Computed values

Fe13Ti7O30 [P1, #1] by r2SCAN+U -> largest local moment 3.92 Bohr magnetons, magnetization 0.27 T, energy change from FM to the most stable non-FM ordering -100 meV per magnetic atom
Sc5Sn [Cmcm, #63] by DFT-r2SCAN -> largest local moment 0.55 Bohr magnetons, magnetization 0.21 T, magnitude of the spin polarization at the Fermi level 10 %, energy change from FM to the most stable non-FM ordering 8 meV per magnetic atom
Co25Ru4 [I-43m, #217] by DFT-r2SCAN -> largest local moment 2.05 Bohr magnetons, magnetization 1.85 T, magnitude of the spin polarization at the Fermi level 63 %, energy change from FM to the most stable non-FM ordering 31 meV per magnetic atom
Fe3Zn2 [P-1] by DFT-r2SCAN -> largest local moment 2.79 Bohr magnetons, magnetization 1.45 T, magnitude of the spin polarization at the Fermi level 28 %, energy change from FM to the most stable non-FM ordering 35 meV per magnetic atom
MnZn5 [Cmmm] by DFT-r2SCAN (remark: the magnetic order is undecided) -> largest local moment 3.61 Bohr magnetons, magnetization 0.00 T, magnitude of the spin polarization at the Fermi level 0.00 %, energy change from FM to the most stable non-FM ordering -7 meV per magnetic atom
TaFeGe [Pnma, #62] by DFT-r2SCAN -> largest local moment 2.51 Bohr magnetons, magnetization 0.00 T, magnitude of the spin polarization at the Fermi level 0.00 %, energy change from FM to the most stable non-FM ordering -44 meV per magnetic atom
Sr23YZr4O32 [Cmmm] by r2SCAN0 -> largest local moment 0.02 Bohr magnetons, magnetization 0.01 T
Fe3Co3Si2 [R3m, #160] by DFT-r2SCAN -> largest local moment 2.96 Bohr magnetons, magnetization 1.48 T, magnitude of the spin polarization at the Fermi level 100 %, energy change from FM to the most stable non-FM ordering 87 meV per magnetic atom [experiment: Fe1.5Co1.5Si (alloy, Fm-3m): saturation moment per atom = 1.405 μB (1.8 K, SQUID magnetometry)]
ScFe3Co8Ga4 [R-3m] by DFT-r2SCAN -> largest local moment 2.95 Bohr magnetons, magnetization 0.97 T, magnitude of the spin polarization at the Fermi level 16 %, energy change from FM to the most stable non-FM ordering 9 meV per magnetic atom
Bi16Sc15ZrS48 [R3, #146] by DFT-r2SCAN -> largest local moment 0.29 Bohr magnetons, magnetization 0.00 T, energy change from FM to the most stable non-FM ordering -6 meV per magnetic atom
CaBiCrO5 [Pbca, #61] by r2SCAN+U (remark: the magnetic order is undecided) -> largest local moment 0.78 Bohr magnetons, magnetization 0.10 T, energy change from FM to the most stable non-FM ordering 1 meV per magnetic atom
Lu3C2Sb [P63/mmc] by DFT-r2SCAN (remark: the magnetic order is undecided) -> largest local moment 0.12 Bohr magnetons, magnetization 0.04 T, magnitude of the spin polarization at the Fermi level 53 %, energy change from FM to the most stable non-FM ordering 3 meV per magnetic atom
Cu7PtP8N16 [I-4, #82] by B3LYP -> largest local moment 0.54 Bohr magnetons, magnetization 0.00 T, energy change from FM to the most stable non-FM ordering -3 meV per magnetic atom
Co2Be [I4/mmm, #139] by DFT-r2SCAN -> largest local moment 1.54 Bohr magnetons, magnetization 1.14 T, magnitude of the spin polarization at the Fermi level 35 %, energy change from FM to the most stable non-FM ordering 27 meV per magnetic atom
Cs8Hg7TcH8F48 [Cm] by DFT-r2SCAN (remark: the magnetic order is undecided) -> largest local moment 1.05 Bohr magnetons, magnetization 0.03 T, magnitude of the spin polarization at the Fermi level 82 %, energy change from FM to the most stable non-FM ordering 0.0 meV per magnetic atom
CoHF3 [Pnma, #62] by r2SCAN+U (remark: the magnetic order is undecided) -> largest local moment 2.65 Bohr magnetons, magnetization 0.00 T, energy change from FM to the most stable non-FM ordering 0.0 meV per magnetic atom
Sr4BiZrV6O22 [P1, #1] by DFT-r2SCAN (remark: the magnetic order is undecided) -> largest local moment 0.61 Bohr magnetons, magnetization 0.02 T, energy change from FM to the most stable non-FM ordering 0.0 meV per magnetic atom
CaYb2O4 [Pnma] by DFT-r2SCAN (remark: the magnetic order is undecided) -> largest local moment 0.93 Bohr magnetons, magnetization 0.25 T, energy change from FM to the most stable non-FM ordering 0.0 meV per magnetic atom
Ti3Ge [I-4] by DFT-r2SCAN (remark: the magnetic order is undecided) -> largest local moment 0.39 Bohr magnetons, magnetization 0.00 T, magnitude of the spin polarization at the Fermi level 0.00 %, energy change from FM to the most stable non-FM ordering -3 meV per magnetic atom
Ag8V7MoF48 [P-1, #2] by DFT-r2SCAN -> largest local moment 0.40 Bohr magnetons, magnetization 0.01 T, energy change from FM to the most stable non-FM ordering 5 meV per magnetic atom
TiV3O6 [R3, #146] by DFT-r2SCAN (remark: the magnetic order is undecided) -> largest local moment 1.60 Bohr magnetons, magnetization 0.00 T
Ti3VAl2N2 [P3m1] by DFT-r2SCAN -> largest local moment 0.71 Bohr magnetons, magnetization 0.00 T, magnitude of the spin polarization at the Fermi level 0.00 %, energy change from FM to the most stable non-FM ordering -13 meV per magnetic atom
Ag16Hg7NiSn8Se8S24 [Cm, #8] by r2SCAN+rVV10 -> largest local moment 1.33 Bohr magnetons, magnetization 0.00 T, energy change from FM to the most stable non-FM ordering -1 meV per magnetic atom
Mn2Pd3 [C2/m] by DFT-r2SCAN -> largest local moment 4.00 Bohr magnetons, magnetization 0.00 T, magnitude of the spin polarization at the Fermi level 0.00 %, energy change from FM to the most stable non-FM ordering -139 meV per magnetic atom [experiment: Mn2Pd3 (phase not stated): ordered moment = 4.3 μB (for Mn, neutron diffraction)]
FeGa [P4/mmm, #123] by DFT-r2SCAN -> largest local moment 2.61 Bohr magnetons, magnetization 0.00 T, magnitude of the spin polarization at the Fermi level 0.00 %, energy change from FM to the most stable non-FM ordering -134 meV per magnetic atom
GdInO3 [Ibca, #73] by DFT-r2SCAN -> largest local moment 6.85 Bohr magnetons, magnetization 0.00 T, energy change from FM to the most stable non-FM ordering -2 meV per magnetic atom
MnZn2Ga [P4/mmm, #123] by DFT-r2SCAN (remark: the magnetic order is undecided) -> largest local moment 3.42 Bohr magnetons, magnetization 0.65 T, magnitude of the spin polarization at the Fermi level 14 %, energy change from FM to the most stable non-FM ordering 3 meV per magnetic atom
Cu8Mn7FeO16 [P-1] by r2SCAN+U (remark: the magnetic order is undecided) -> largest local moment 3.94 Bohr magnetons, magnetization 0.03 T, energy change from FM to the most stable non-FM ordering -26 meV per magnetic atom
W2Mo [Fd-3m, #227] by DFT-r2SCAN (remark: the magnetic order is undecided) -> largest local moment 0.61 Bohr magnetons, magnetization 0.18 T, magnitude of the spin polarization at the Fermi level 24 %, energy change from FM to the most stable non-FM ordering 1 meV per magnetic atom
Fe17O18 [P-1, #2] by r2SCAN+U -> largest local moment 3.91 Bohr magnetons, magnetization 0.00 T, energy change from FM to the most stable non-FM ordering -46 meV per magnetic atom
MgMnF5 [P-1, #2] by r2SCAN+rVV10 -> largest local moment 3.22 Bohr magnetons, magnetization 0.00 T, energy change from FM to the most stable non-FM ordering -16 meV per magnetic atom
Pb31VSe32 [Pm-3m, #221] by DFT (LDA) -> largest local moment 2.28 Bohr magnetons, magnetization 0.02 T, magnitude of the spin polarization at the Fermi level 68 %, energy change from FM to the most stable non-FM ordering 5 meV per magnetic atom